At the DFT-PBEsol level, K3InF4 (space group R3m) shows an orientationally averaged electronic relative permittivity εr,∞ of 2.743 and an isotropically averaged refractive index n(λ → ∞) of 1.656.
At the DFT-PBEsol level, SrCaY4O8 (space group Amm2) shows an orientationally averaged electronic relative permittivity εr,∞ of 4.205 and an isotropically averaged refractive index n(λ → ∞) of 2.051.
At the DFT-PBEsol level, AgZnPS3O (space group P1) shows an orientationally averaged electronic relative permittivity εr,∞ of 5.384 and an isotropically averaged refractive index n(λ → ∞) of 2.320.
According to DFT-PBEsol, La4AlGa3O12 (space group P-1) has an orientationally averaged electronic relative permittivity εr,∞ of 4.973 and an isotropically averaged refractive index n(λ → ∞) of 2.230.
At the DFT-PBEsol level, Ba3Be3As2PH3 (space group R3) shows an orientationally averaged electronic relative permittivity εr,∞ of 9.662 and an isotropically averaged refractive index n(λ → ∞) of 3.108.
At the DFT-r2SCAN level, ordered In0.5Al0.5P (space group Cm) shows an orientationally averaged electronic relative permittivity εr,∞ of 8.345 and an isotropically averaged refractive index n(λ → ∞) of 2.889. In experiments on In0.5Al0.5P (alloy, F-43m), the refractive index is 2.9251 (film, at 1735.21 nm, spectroscopic ellipsometry at 1.735 µm).
According to SG4, Li2YO6I (space group R-3) has an orientationally averaged electronic relative permittivity εr,∞ of 3.599, an isotropically averaged refractive index n(λ → ∞) of 1.897 and an optical anisotropy Δn (ne − no) of 0.034.
At the DFT-PBEsol level, SrPbZr3O8 (space group Cm) shows an orientationally averaged electronic relative permittivity εr,∞ of 4.501 and an isotropically averaged refractive index n(λ → ∞) of 2.122.
At the DFT-PBEsol level, Zn2SiGeP3Sb (space group P1) (remark: doubtful) shows an orientationally averaged electronic relative permittivity εr,∞ of 13.81 and an isotropically averaged refractive index n(λ → ∞) of 3.717.
At the EV93 level, CaPdO3 (space group P6322) shows an orientationally averaged electronic relative permittivity εr,∞ of 5.069 and an isotropically averaged refractive index n(λ → ∞) of 2.252.
According to DFT-PBEsol, AlGa4N3As2 (space group P1) (remark: doubtful) has an orientationally averaged electronic relative permittivity εr,∞ of 9.843 and an isotropically averaged refractive index n(λ → ∞) of 3.137.
According to r²SCAN+D3(BJ), Ga3AlP2Sb2 (space group Pmm2) (remark: doubtful) has an orientationally averaged electronic relative permittivity εr,∞ of 11.33 and an isotropically averaged refractive index n(λ → ∞) of 3.366.
According to DFT-PBEsol, TlHgInCl6 (space group P312) has an orientationally averaged electronic relative permittivity εr,∞ of 3.700 and an isotropically averaged refractive index n(λ → ∞) of 1.924.
According to DFT-PBEsol, H2MgHgO2F2 (space group Pm) has an orientationally averaged electronic relative permittivity εr,∞ of 3.283 and an isotropically averaged refractive index n(λ → ∞) of 1.812.
According to DFT (LDA), LaAgOSe (space group P4/nmm) (remark: doubtful) has an orientationally averaged electronic relative permittivity εr,∞ of 8.016 and an isotropically averaged refractive index n(λ → ∞) of 2.831.
At the DFT-PBEsol level, Cs3KNa4Se2Te2 (space group I4mm) shows an orientationally averaged electronic relative permittivity εr,∞ of 4.344 and an isotropically averaged refractive index n(λ → ∞) of 2.084.
At the N12 level, yttrium orthoaluminate (YAlO3) (space group Pmc21) shows an orientationally averaged electronic relative permittivity εr,∞ of 3.808 and an isotropically averaged refractive index n(λ → ∞) of 1.951. When YAlO3 (Pnma) is measured, the refractive index is 1.938 (at 589 nm). When YAlO3 (orthorhombic distorted perovskite (Pbnm), Pnma) is measured, the electronic permittivity is 3.7 (single crystal, along c, 300 K, spectroscopic ellipsometry).
At the DFT-PBEsol level, Al2SiS (space group I-42d) shows an orientationally averaged electronic relative permittivity εr,∞ of 10.31 and an isotropically averaged refractive index n(λ → ∞) of 3.211.
According to DFT (LDA), CaIn2As2O7 (space group R32) has an orientationally averaged electronic relative permittivity εr,∞ of 3.608 and an isotropically averaged refractive index n(λ → ∞) of 1.899.
According to DFT-PBEsol, MgLi2SiSe4 (space group I-42m) has an orientationally averaged electronic relative permittivity εr,∞ of 5.092, an isotropically averaged refractive index n(λ → ∞) of 2.257 and an optical anisotropy Δn (ne − no) of -0.018.
According to DFT-PBEsol, ordered AgCl0.5I0.5 (space group I-42d) (remark: doubtful) has an orientationally averaged electronic relative permittivity εr,∞ of 4.961 and an isotropically averaged refractive index n(λ → ∞) of 2.227.
At the DFT-PBEsol level, Cs5AuAs2 (space group R-3m) (remark: doubtful) shows an orientationally averaged electronic relative permittivity εr,∞ of 7.931 and an isotropically averaged refractive index n(λ → ∞) of 2.816.
At the DFT-PBEsol level, RbTl2F7 (space group Cmmm) shows an orientationally averaged electronic relative permittivity εr,∞ of 2.914 and an isotropically averaged refractive index n(λ → ∞) of 1.707.
According to DFT-PBEsol, Cs2Ga2As2O (space group C2/m) (remark: doubtful) has an orientationally averaged electronic relative permittivity εr,∞ of 7.413 and an isotropically averaged refractive index n(λ → ∞) of 2.723.